crystal; space group; system; theory; remark; result; measured
Mg2Si; Fm-3m; -; GGA-PBEsol; -; "VRH shear modulus G 46.23 GPa; Young's modulus (Voigt–Reuss–Hill average) 108.9 GPa; elastic constant C11 118.9 GPa; elastic constant C12 24.88 GPa; elastic constant C44 45.74 GPa; Poisson's ratio (Hill) 0.177"; shear modulus 47.6 GPa (single crystal, isotropic average of measured single-crystal elastic constants), Young's modulus 120 GPa (antifluorite), C11 121 GPa, C12 22 GPa (single crystal, 298 K, adiabatic), C44 46.4 GPa (sound velocities), Poisson's ratio 0.18
CuO; -; two-dimensional crystal, on the lattice of SnO; GGA-PBEsol; -; "mean distance to the closest neighbouring atom 1.822 angstrom; vertical distance between the top and bottom atoms 1.786 angstrom; average Cu-site bond length (3 nearest neighbors) 1.846 angstrom"; -
LuGaO3; P63/mmc; +1% biaxial strain in the (0001) plane; HSE06@PBE; -; theoretical band gap 4.38 eV; -
body-centered cubic Ti; -; -; r²SCAN; -; "DOS within ~0.2 eV of EF 2.225 states/eV per atom; mean Fermi speed 3.005 10⁵ m/s; ΔE vs. HCP 138.0 meV per atom"; -
CaZnO2; P3m1; -; rigid-ion Morse (force field); -; atomic volume 15.0 Å^3/atom; -
GePb; P3m1, No. 156; -; r2SCAN+rVV10; -; atomic volume 27.2 Å^3/atom; -
C2PbTl2; P-3m1, No. 164; -; DFT-LDA; doubtful: it includes the strain energy of another functional's geometry; formation energy from the elements 1.57 eV atom⁻¹; -
ordered PbSe0.875Te0.125; C2/m, No. 12; +2% biaxial strain in the (100) plane; HSEsol; -; theoretical min. direct gap 0.573 eV; -
Se2Zr; -; two-dimensional crystal, on the lattice of SnSe2; GGA-PBEsol; -; EA 5.14 eV; -
B2NSb; P-6m2, No. 187; -; HSEsol; -; theoretical band gap 0.00 eV; -
WHfIr2O8; Pmmm; -; GGA-PBE; -; atomic volume 11.6 Å^3/atom; -
MgS2Sr; R-3m, No. 166; +2% uniaxial strain along [11-20]; GW (G0W0@PBE); -; theoretical band gap 3.99 eV; -